Simulation summary

K₂WO₄ (I-42m)
functional: DFT (PBEsol)
volume: 25 A^3/atom
experimental value: K2WO4 (C2/m): volume 18.36 Å³/atom (diffraction)

La₃ScS₄ (Cmmm), fixed La₃YS₄ cell
functional: DFT (PBEsol)
electron-phonon coupling strength λ: 0.532
conduction-electron mean free path at 300 K: 5.023 nm

4H-Ge, (11-20)-plane biaxial strain: +1.2%
functional: DFT (PBEsol)
strain energy per atom: 3.158 meV/atom
average in-plane stress (tensile positive): 1.802 GPa

Mg₂Cd₂HgSeTe₄ (Cm)
functional: B3PW91
remark: doubtful: it includes the strain energy of another functional's geometry
ΔE_mix vs. Imm2 Cd₄HgSeTe₄ and Imm2 Mg₄HgSeTe₄: 0.967 meV/atom

Ag₂VAsO₆ (P-1)
functional: DFT (PBEsol)
softest optical mode frequency at q = 0 (negative if unstable): 32.49 cm-1

TaNb2Mo3 (P4/mmm), on the lattice of TaW2Mo3
functional: r2SCAN meta-GGA
ρ_ph(300 K) in the ab plane: 4.075 μΩ-cm
300 K lattice-scattering resistivity along c: 5.000 μΩ-cm
electron-phonon coupling strength λ: 0.274
conduction-electron mean free path at 300 K: 16.20 nm

Ta₅Cr (C2/m), uniaxial strain ε = +2% along [001]
functional: HSEsol
calculated bandgap: 0.0 eV

CsRb3Tl2Ag2Te4 (Pm)
functional: PBE0-1/3
incompressibility: 17 GPa

Fe6CoNi2Pd3 (C2/m)
functional: EAM (force field)
incompressibility: 151 GPa

Zr2TiMnAl3 (P6mm)
functional: mBEEF
remark: doubtful
formation energy from the elements: -0.4 eV per atom

Mg₃HgO₄ (Pmm2)
functional: DFT (PBEsol)
remark: without LO-TO splitting
maximum zone-center phonon frequency (no LO-TO splitting): 591 cm-1

BeCd₃SeTe₃ (Pmm2)
functional: r2SCAN meta-GGA
harmonic average of the effective mass of holes over crystal directions: 0.248 mₑ

m-HfO₂
functional: BEEF-vdW
volume: 12 A^3/atom
experimental value: volume 11.53 Å³/atom (diffraction)

Al₇PAs₅Sb (R3m)
functional: DFT (PBEsol)
volume: 23 A^3/atom

chalcopyrite CdGeAs₂
functional: HSE06 hybrid DFT
volume: 25 A^3/atom

CsRb₂AsF₆ (R3)
functional: SevenNet-0 (machine-learned potential)
Voigt–Reuss–Hill shear modulus: 8.41 GPa
Young's modulus (Voigt–Reuss–Hill average): 22.72 GPa
single-crystal elastic constant C11: 39.91 GPa
single-crystal elastic constant C12: 25.26 GPa
single-crystal elastic constant C13: 18.84 GPa
single-crystal elastic constant C33: 28.81 GPa

chalcopyrite CuBSe₂, (100)-plane biaxial strain: -4.5%
functional: HSE06 hybrid DFT
remark: without LO-TO splitting
maximum zone-center phonon frequency (no LO-TO splitting): 650 cm-1

Rb2HgSe (Fm-3m)
functional: SevenNet-0 (machine-learned potential)
aggregate compressional wave velocity V_P: 2.264 km/s
polycrystalline transverse sound velocity: 1.157 km/s
elastic Debye temperature θ_D: 116.4 K

Au3AsTe4 (I-42m), +0.75% biaxial strain in the (001) plane
functional: DFT (PBEsol)
volume: 30 A^3/atom

Ga5PAsSb3 (R3m)
functional: SevenNet-0 (machine-learned potential)
single-crystal elastic constant C44: 15.26 GPa
Poisson's ratio (Voigt–Reuss–Hill average): 0.327
H_V (empirical estimate): 2.528 GPa
aggregate compressional wave velocity V_P: 3.575 km/s
polycrystalline transverse sound velocity: 1.813 km/s
elastic Debye temperature θ_D: 202.3 K

CaZn5O6 (P31m)
functional: r2SCAN meta-GGA
volume: 13 A^3/atom

MnAu₄ (C2/m)
functional: BEEF-vdW
remark: not the ground state
net magnetic moment μ: 0.0 Bohr magnetons per atom
experimental value: MnAu4 (I4/m): saturation moment per atom 0.83 μB (macroscopic magnetization)

Ga₄Al₂P₃As₃ (P-4m2), uniaxial strain ε = +4.5% along [100]
functional: DD-RSH-CAM
calculated E_g (direct): 1.665 eV

Ag₃SeO₄F (P-43m)
functional: HISS
volume: 15 A^3/atom